We ran r²SCAN on Ti4Ni3Sn4 in P-43m and found that its formation energy per atom is -0.43 eV atom⁻¹. We ran r²SCAN on VPd6Tl in Fm-3m and found that its formation energy per atom is -0.20 eV atom⁻¹. When zinc-blende GaAs in F-43m is calculated with r²SCAN, the formation energy per atom is -0.45 eV atom⁻¹. Experiment gives it a formation enthalpy of -71 kJ/mol (298 K). We ran r²SCAN on Fe2CoNi in P4/mmm and found that its formation energy per atom is -0.09 eV atom⁻¹. We ran r²SCAN on Cr3Ni3Pd in P63/mmc and found that its formation energy per atom is 0.06 eV atom⁻¹. We ran r²SCAN on Li2NbO3 in R-3c and found that its formation energy per atom is -2.44 eV atom⁻¹. We ran r²SCAN on BaTa3Zn5 in P2/c and found that its formation energy per atom is -0.10 eV atom⁻¹. When NiPd6Ga in P4/mmm is calculated with r²SCAN, the formation energy per atom is -0.20 eV atom⁻¹. When KNi5Cu3 in P3 is calculated with r²SCAN, the formation energy per atom is 0.06 eV atom⁻¹. We ran r²SCAN on CuMoO3 in P-6m2 and found that its formation energy per atom is -1.43 eV atom⁻¹. We ran r²SCAN on ScMo2N3 in P63/mmc and found that its formation energy per atom is -0.89 eV atom⁻¹. We ran r2SCAN+rVV10 on Ag2PtSe3 in P-31m (ISPIN = 1) and found that its formation energy per atom is -0.21 eV atom⁻¹. When TiCu3P2 in P2/m is calculated with r2SCAN+rVV10, the formation energy per atom is -0.48 eV atom⁻¹. When CaHfO in P-3m1 is calculated with r²SCAN, the formation energy per atom is -2.10 eV atom⁻¹. We ran r²SCAN on calcium orthosilicate in I-42d and found that its formation energy per atom is -3.27 eV atom⁻¹. As measured, Ca2SiO4 (P21/c) has a formation enthalpy of -2308 kJ/mol (powder, 298 K, high-temperature oxide melt solution calorimetry). When CrTiNb2S4 in P2/c is calculated with r2SCAN+rVV10, the formation energy per atom is -1.21 eV atom⁻¹. When CuNi2PtO5 in P2/m is calculated with r2SCAN+U, the formation energy per atom is -0.95 eV atom⁻¹. We ran r²SCAN on CaVO3F in P4/nmm and found that its formation energy per atom is -2.99 eV atom⁻¹. When trititanium pentaoxide in C2/c is calculated with HSE06, the formation energy per atom is -3.06 eV atom⁻¹. Measurements on Ti3O5 (α) find a formation enthalpy of -2456 kJ/mol, or -3.1818 eV/atom (298 K). We ran r²SCAN on SrY2ZnO5 in Pnma and found that its formation energy per atom is -3.09 eV atom⁻¹. When CoRh2Te6 in C2/m is calculated with r2SCAN+rVV10, the formation energy per atom is -0.37 eV atom⁻¹. We ran r2SCAN+U on CsFeO2 in P42/ncm and found that its formation energy per atom is -1.68 eV atom⁻¹. We ran r2SCAN+rVV10 on Ag3ZrNbS5 in Cc and found that its formation energy per atom is -0.93 eV atom⁻¹. We ran r2SCAN+rVV10 on TlAs in F-43m and found that its formation energy per atom is 0.09 eV atom⁻¹. We ran r²SCAN on Sc2ReOs5B2 in P4/mbm and found that its formation energy per atom is -0.44 eV atom⁻¹. We ran r2SCAN+U+rVV10 on Bi2Ni2O5 in C2/m and found that its formation energy per atom is -1.22 eV atom⁻¹. We ran r2SCAN+rVV10 on Sb2Si3S6 in P-1 and found that its formation energy per atom is -0.59 eV atom⁻¹. We ran r²SCAN on MgGaNOF6 in Ima2 and found that its formation energy per atom is -2.47 eV atom⁻¹. When SrMnFe4O8 in P-31m is calculated with r2SCAN+U, the formation energy per atom is -1.94 eV atom⁻¹. We ran r2SCAN+U on Ni2TiO5 in P-1 and found that its formation energy per atom is -1.69 eV atom⁻¹. We ran r2SCAN+rVV10 on YNiTiS5 in P3 and found that its formation energy per atom is -1.40 eV atom⁻¹. When Pb3CdZn2O6(OH)6 in P21/c is calculated with r2SCAN+rVV10, the formation energy per atom is -1.20 eV atom⁻¹.